Simulation summary

| Crystal | Symmetry | System | observed | Theory | Remark | Result |
|---|---|---|---|---|---|---|
| La2NiTi3O10 | #119 | (110) biaxial strain, ε = -1.5% | - | GGA-PBEsol | - | a-axis lattice constant 3.779 Å; cell length c 25.41 Å; ρ 5.859 g/cm3; avg. NN distance rNN 1.965 Å; shortest O nearest-neighbour distance 1.813 Å; longest O–X distance (X = first-shell neighbor) 1.944 Å |
| HfZrSe2Te2 | #164 | (0001) biaxial strain, ε = +1.5% | - | r2SCAN+D3(BJ) | - | a-axis lattice constant 3.922 Å; cell length c 12.87 Å; ρ 6.616 g/cm3; avg. NN distance rNN 2.795 Å; shortest Te nearest-neighbour distance 2.869 Å; longest Te–X distance (X = first-shell neighbor) 2.869 Å |
| BaPbNb2O6 | #99 | (001) biaxial strain, ε = -1% | - | GGA-PBEsol | - | a-axis lattice constant 5.696 Å; cell length c 4.077 Å; ρ 7.864 g/cm3; avg. NN distance rNN 2.185 Å; shortest Nb nearest-neighbour distance 2.014 Å; longest Nb–X distance (X = first-shell neighbor) 2.039 Å |
| YInGa2O6 | #146 | - | - | GGA-PBE | - | a-axis lattice constant 5.406 Å; cell length c 14.24 Å; ρ 6.069 g/cm3; avg. NN distance rNN 2.061 Å; shortest Ga nearest-neighbour distance 2.011 Å; longest Ga–X distance (X = first-shell neighbor) 2.130 Å |
| PbO | Pmn21 | +0.75% biaxial strain in the (010) plane | unstrained PbO (phase not stated): density 9.21 g/cm³ | rev-vdW-DF2 | - | a-axis lattice constant 3.555 Å; length of lattice vector b 6.029 Å; cell length c 3.597 Å; ρ 9.617 g/cm3; avg. NN distance rNN 2.249 Å; shortest O nearest-neighbour distance 2.249 Å |
| W3MoSi8 | P2/m | -3% biaxial strain in the (010) plane | - | r²SCAN | - | a-axis lattice constant 4.380 Å; length of lattice vector b 4.589 Å; cell length c 7.615 Å; ρ 9.461 g/cm3; avg. NN distance rNN 2.518 Å; shortest Mo nearest-neighbour distance 2.529 Å |
| MgZn5O6 | R3 | +2% biaxial strain in the (0001) plane | - | GGA-PBEsol | - | a-axis lattice constant 5.728 Å; cell length c 15.28 Å; ρ 5.130 g/cm3; avg. NN distance rNN 1.986 Å; shortest O nearest-neighbour distance 1.985 Å; longest O–X distance (X = first-shell neighbor) 2.008 Å |
| Cs3BrI2 | C2/m | - | - | GGA-PBEsol | - | a-axis lattice constant 18.80 Å; length of lattice vector b 6.261 Å; cell length c 10.86 Å; ρ 4.663 g/cm3; avg. NN distance rNN 3.773 Å; cell angle beta (conventional cell) 125.2 deg |
| BN | #42 | -2% [010] uniaxial strain | unstrained BN (phase not stated): density 2.27 g/cm³ (theoretical density) | rev-vdW-DF2 | - | a-axis lattice constant 2.513 Å; length of lattice vector b 6.427 Å; cell length c 4.344 Å; ρ 2.350 g/cm3; avg. NN distance rNN 1.449 Å; shortest N nearest-neighbour distance 1.449 Å |
| Sr2HfTiO6 | Pmm2 | +1.5% biaxial strain in the (001) plane | - | r²SCAN | - | a-axis lattice constant 4.086 Å; length of lattice vector b 8.090 Å; cell length c 4.020 Å; ρ 6.217 g/cm3; avg. NN distance rNN 2.116 Å; shortest Sr nearest-neighbour distance 2.727 Å |
| Co2Pt2PdNi | #12 | (001) biaxial strain, ε = -1% | - | GGA-PBE | - | a-axis lattice constant 8.201 Å; length of lattice vector b 3.776 Å; cell length c 5.336 Å; ρ 14.08 g/cm3; avg. NN distance rNN 2.616 Å; shortest Pt nearest-neighbour distance 2.619 Å |
| Ba2YGaS5 | #36 | (010) biaxial strain, ε = -0.5% | - | GGA-PBEsol | - | a-axis lattice constant 3.983 Å; length of lattice vector b 18.01 Å; cell length c 12.70 Å; ρ 4.327 g/cm3; avg. NN distance rNN 2.579 Å; shortest S nearest-neighbour distance 2.223 Å |
| ScPb2SbO6 | Fm-3m | -1.5% biaxial strain in the (111) plane | unstrained ScPb2SbO6 (double perovskite, Fm-3m): a = 8.105 Å | GGA-PBE | doubtful: the cells may differ in a second way, such as a distortion that only some of them made, so their differences needn't come from the stated change | a-axis lattice constant 8.164 Å; ρ 8.273 g/cm3; avg. NN distance rNN 2.147 Å; shortest Sb nearest-neighbour distance 1.996 Å; longest Sb–X distance (X = first-shell neighbor) 1.996 Å; out-of-plane strain normal to (111) 1.944 % |
| Fe3CoPtNi | P4mm | - | - | GGA-PBEsol | - | a-axis lattice constant 2.973 Å; cell length c 8.046 Å; ρ 11.21 g/cm3; avg. NN distance rNN 2.456 Å |
| MgCd2Zn3O6 | #8 | +1.5% [001] uniaxial strain | - | GGA-PBEsol | - | a-axis lattice constant 12.29 Å; length of lattice vector b 3.321 Å; cell length c 8.104 Å; ρ 5.648 g/cm3; avg. NN distance rNN 2.006 Å; shortest Cd nearest-neighbour distance 2.159 Å |
| InGa2AlO6 | #146 | (0001) biaxial strain, ε = +2.4% | - | GGA-PBEsol | - | a-axis lattice constant 5.200 Å; cell length c 13.40 Å; ρ 5.989 g/cm3; avg. NN distance rNN 1.963 Å; shortest O nearest-neighbour distance 1.945 Å; longest O–X distance (X = first-shell neighbor) 2.280 Å |
| Mg2Sc2AlGaO8 | #6 | - | - | LDA | - | a-axis lattice constant 5.614 Å; length of lattice vector b 3.240 Å; cell length c 8.445 Å; ρ 4.026 g/cm3; avg. NN distance rNN 1.926 Å; cell angle beta (conventional cell) 102.8 deg |
| Pt3IrSi4 | Cm | -0.5% uniaxial strain along [001] | - | r²SCAN | - | a-axis lattice constant 11.04 Å; length of lattice vector b 7.198 Å; cell length c 5.959 Å; ρ 12.48 g/cm3; avg. NN distance rNN 2.407 Å; shortest Pt nearest-neighbour distance 2.409 Å |
| In2Ga2N3As | #25 | (100) biaxial strain, ε = +1% | - | GGA-PBEsol | - | a-axis lattice constant 3.530 Å; length of lattice vector b 7.140 Å; cell length c 5.067 Å; ρ 6.319 g/cm3; avg. NN distance rNN 2.119 Å; shortest N nearest-neighbour distance 2.043 Å |
| VTiCN | R3m | -1% uniaxial strain along [0001] | - | LDA | - | a-axis lattice constant 2.933 Å; cell length c 14.25 Å; ρ 5.859 g/cm3; avg. NN distance rNN 2.055 Å; shortest C nearest-neighbour distance 2.034 Å; longest C–X distance (X = first-shell neighbor) 2.083 Å |
| Al3B5N8 | #25 | 3 GPa | - | rev-vdW-DF2 | - | a-axis lattice constant 2.698 Å; length of lattice vector b 5.912 Å; cell length c 9.686 Å; ρ 2.655 g/cm3; avg. NN distance rNN 1.523 Å; shortest N nearest-neighbour distance 1.382 Å |
| ordered In0.75Al0.25P | #38 | +1% [010] uniaxial strain | - | GGA-PBE | - | a-axis lattice constant 4.129 Å; length of lattice vector b 8.344 Å; cell length c 11.62 Å; ρ 4.108 g/cm3; avg. NN distance rNN 2.484 Å; shortest Al nearest-neighbour distance 2.420 Å |
| L12 Fe3Pd | Pm-3m | spins ferromagnetic | Fe3Pd (Pm-3m): a = 3.818 Å (diffraction) | GGA-PBEsol | - | a-axis lattice constant 3.669 Å; ρ 9.213 g/cm3; avg. NN distance rNN 2.594 Å |
| WMo6C7 | #187 | 2 GPa | - | GGA-PBEsol | - | a-axis lattice constant 2.885 Å; cell length c 19.63 Å; ρ 9.901 g/cm3; avg. NN distance rNN 2.177 Å; shortest C nearest-neighbour distance 2.175 Å; longest C–X distance (X = first-shell neighbor) 2.182 Å |
| Y6ScGaN8 | #12 | - | - | GGA-PBEsol | - | a-axis lattice constant 21.86 Å; length of lattice vector b 3.347 Å; cell length c 5.865 Å; ρ 5.915 g/cm3; avg. NN distance rNN 2.336 Å; cell angle beta (conventional cell) 95.95 deg |
| Ag2CoSn | #6 | ferromagnetic order | - | GGA-PBEsol | - | a-axis lattice constant 4.928 Å; length of lattice vector b 4.578 Å; cell length c 5.810 Å; ρ 9.968 g/cm3; avg. NN distance rNN 2.643 Å; cell angle beta (conventional cell) 90.48 deg |
| MnFeGaAs | #4 | (010) biaxial strain, ε = +0.75% | - | GGA-PBEsol | - | a-axis lattice constant 4.679 Å; length of lattice vector b 4.605 Å; cell length c 4.724 Å; ρ 8.341 g/cm3; avg. NN distance rNN 2.357 Å; shortest As nearest-neighbour distance 2.326 Å |
| BiPF10 | #2 | - | - | PBE+D3(BJ) | - | a-axis lattice constant 5.161 Å; length of lattice vector b 5.322 Å; cell length c 7.336 Å; ρ 3.997 g/cm3; avg. NN distance rNN 1.789 Å |
| Li3Zr2Ir3B | #160 | - | - | GGA-PBEsol | - | a-axis lattice constant 5.685 Å; cell length c 13.27 Å; ρ 10.60 g/cm3; avg. NN distance rNN 2.223 Å |
| gamma-InSe | #160 | +2% [0001] uniaxial strain | unstrained InSe (rhombohedral, R3m): a = 4 Å (X-ray diffraction), density 5.53 g/cm³ | PBE+D3(BJ) | - | a-axis lattice constant 4.026 Å; cell length c 25.40 Å; ρ 5.414 g/cm3; avg. NN distance rNN 2.661 Å; shortest Se nearest-neighbour distance 2.661 Å; longest Se–X distance (X = first-shell neighbor) 2.661 Å |
| MnFeAl2Sn2 | P-4m2 | - | - | GGA-PBEsol | - | a-axis lattice constant 4.078 Å; cell length c 5.984 Å; ρ 6.710 g/cm3; avg. NN distance rNN 2.576 Å; shortest Sn nearest-neighbour distance 2.689 Å; longest Sn–X distance (X = first-shell neighbor) 3.232 Å |
| Tb4Ni13C4 | #65 | - | - | GGA-PBE | - | a-axis lattice constant 11.73 Å; length of lattice vector b 11.99 Å; cell length c 3.864 Å |